Computed values

compound; symmetry; case; method; remark; IP [eV]; expt.
Sr2PbO4-type dicadmium stannate; -; (010)-oriented surface, 14.9 Å thin film; PBE+D3; -; 5.9; -
K2PtSi2; P-3m1; (11-20) surface, 5.7 Å film; HSE06 hybrid DFT; -; 3.2; -
3C-SiC; F-43m; (110) surface, 12.3 Å film, hydrogen-capped; rVV10; -; 5.3; -
arsenious sulfide; P-1; nanosheet, 1-layer-thick film; DFT-LDA; -; 5.8; -
Sr2MgWO6; I4/m; (100) surface, 8.2 Å film; DFT (PBEsol); -; 5.5; -
GeCrTe3; -; sheet; DFT (PBEsol); -; 4.9; -
epsilon-molybdic anhydride; -; nanosheet, N = 2 layers; DFT (PBE); -; 8.4; MoO3 (Pnma): ionisation energy 9.5 eV
Sb4SeTe5; C2/m; sheet, 2 layers; PBE+D3; -; 4.8; -
PbGeSSe; Pmn21; (100)-oriented surface, 4.1 Å thin film; DFT (PBEsol); -; 4.8; -
indium(II) sulfide; -; Sb on the S site in a sheet, 5.56% Sb substitution; DFT (PBE); doubtful; 6.0; -
beta-tritin tetranitride; -; (0001)-oriented surface, 5.2 Å thin film; DFT (PBEsol); doubtful: the cell's symmetry or starting geometry may have kept it from a lower structure; 5.7; Sn3N4 (Fd-3m): ionisation energy 5.9 eV (film)
orthorhombic barium dichloride; -; (001)-oriented surface, 9.4 Å thin film; LAK; -; 7.3; -
indium mononitride; -; (11-20)-oriented surface, 3.6 Å thin film; DFT (PBEsol); -; 5.5; -
HfTiO4; P21/m; (010) surface, 7.7 Å film; optB88-vdW; -; 7.7; -
YSc2N3; Cmcm; (001) surface, 11.7 Å film; DFT (PBEsol); -; 3.4; -
In2AlP3; I-4m2; (100)-oriented surface, 8.1 Å thin film; DFT (PBEsol); -; 5.4; -